{"compound": "orthorhombic Cd1 Cu2 S3 Se1 Si1", "space_group": "Pmn2_1", "method": "HSE06 hybrid DFT", "calculated band gap [eV]": 2.1}
{"compound": "triclinic Ag2 Hg1 Se4 Si1", "space_group": "P1", "method": "r2SCAN meta-GGA", "calculated band gap [eV]": 1.0}
{"compound": "Sr(OH)2", "space_group": "Pnma", "method": "HSE06+D3", "calculated band gap [eV]": 6.1}
{"compound": "monoclinic Ba2 S2 Se2 Si1", "space_group": "P2_1/m", "method": "DD-RSH-CAM with spin-orbit coupling", "calculated band gap [eV]": 4.3}
{"compound": "orthorhombic Ba3 O7 Ti2", "space_group": "Fmm2", "method": "r2SCAN meta-GGA", "calculated band gap [eV]": 2.8}
{"compound": "hexagonal Mg8 N6 Zn1", "space_group": "P6_3/mcm", "method": "HSE06 hybrid DFT", "calculated band gap [eV]": 2.2}
{"compound": "1T-platinum disulfide", "space_group": "P-3m1", "experiment": "band gap = 0.95 eV (layer-type structure)", "method": "HSE06 hybrid DFT", "calculated band gap [eV]": 1.4}
{"compound": "Hf2MoO6", "space_group": "P21/c", "method": "HSE06 hybrid DFT", "calculated band gap [eV]": 0.0}
{"compound": "PdSbO4", "space_group": "I41md", "method": "HSE06 hybrid DFT", "calculated band gap [eV]": 0.0}
{"compound": "HoTaO4", "space_group": "P2/c", "method": "HSE06 hybrid DFT", "remark": "4f levels left out", "calculated band gap [eV]": 5.7}
{"compound": "K3Tb(PO4)2", "space_group": "P-3m1", "method": "HSE06 hybrid DFT", "remark": "4f levels left out", "calculated band gap [eV]": 6.7}
{"compound": "orthorhombic Cd3 Mg2 Se5", "space_group": "Cmc2_1", "method": "DD-r²SCANH with spin-orbit coupling", "calculated band gap [eV]": 2.8}
{"compound": "trigonal Fe2 Mg1 O6", "space_group": "P-31m", "method": "HSE06 hybrid DFT", "calculated band gap [eV]": 2.0}
{"compound": "CdPd7Se16O40", "space_group": "P-1", "method": "HSE06+D3", "calculated band gap [eV]": 3.0}
{"compound": "Nb4GaSnC2", "space_group": "P-6m2", "method": "r2SCAN meta-GGA", "calculated band gap [eV]": 0.0}
{"compound": "orthorhombic bismuth oxide", "space_group": "Pccn", "experiment": "Bi2O3 (α): band gap = 2.85 eV (indirect)", "method": "HSE06 hybrid DFT", "calculated band gap [eV]": 3.2}
{"compound": "orthorhombic Ag24 Li7", "space_group": "Amm2", "system": "treated as non-magnetic", "method": "r2SCAN meta-GGA", "calculated band gap [eV]": 0.0}
{"compound": "CaGaSn", "space_group": "P63/mmc", "method": "r2SCAN meta-GGA", "calculated band gap [eV]": 0.0}
{"compound": "monoclinic Cs2 Ge1 Se3", "space_group": "C2/m", "method": "HSE06 hybrid DFT", "calculated band gap [eV]": 2.7}
{"compound": "orthorhombic F1 O2 Rb5", "space_group": "Cmcm", "method": "HSE06 hybrid DFT", "calculated band gap [eV]": 1.4}
{"compound": "orthorhombic YFeO3", "space_group": "Pnma", "experiment": "band gap = 2.58 eV", "method": "HSE06 hybrid DFT", "calculated band gap [eV]": 3.6}
{"compound": "orthorhombic In1 Te3 Y1", "space_group": "Cmc2_1", "method": "G0W0 with spin-orbit coupling", "calculated band gap [eV]": 1.5}
{"compound": "monoclinic aluminum telluride", "space_group": "Cc", "experiment": "Al2Te3 (hexagonal, P63mc): band gap = 2.3 eV", "method": "HSE06 hybrid DFT", "calculated band gap [eV]": 2.2}
{"compound": "trigonal K2 Pt3 Se6 Sn1", "space_group": "P-3m1", "method": "QSGW", "calculated band gap [eV]": 2.7}
{"compound": "cubic Ba6 Np1 O8", "space_group": "Fm-3m", "method": "r2SCAN meta-GGA", "calculated band gap [eV]": 1.0}
{"compound": "cubic Al5 O12 Sc3", "space_group": "Ia-3d", "method": "HSE06 hybrid DFT", "calculated band gap [eV]": 5.9}
{"compound": "orthorhombic Hg4 S3 Te1", "space_group": "Pmn2_1", "method": "r²SCANh", "calculated band gap [eV]": 0.2}
{"compound": "FeAsSe", "space_group": "P21/c", "experiment": "band gap = 0.6 eV (Arrhenius slope of resistivity)", "method": "r²SCANh", "calculated band gap [eV]": 1.2}
{"compound": "ThPdAl", "space_group": "P-62m", "method": "DFT-LDA", "calculated band gap [eV]": 0.0}
{"compound": "ordoñezite (zinc antimonate)", "experiment": "band gap = 3.35 eV (powder, UV-vis diffuse reflectance)", "method": "HSE06 hybrid DFT", "calculated band gap [eV]": 2.8}
{"compound": "In24WAs7Te24", "space_group": "Cm", "method": "HSE06 hybrid DFT", "calculated band gap [eV]": 0.6}
{"compound": "tetragonal Nd1 Te6 Tl9", "space_group": "I4/m", "method": "r²SCAN+rVV10", "remark": "4f levels left out", "calculated band gap [eV]": 0.7}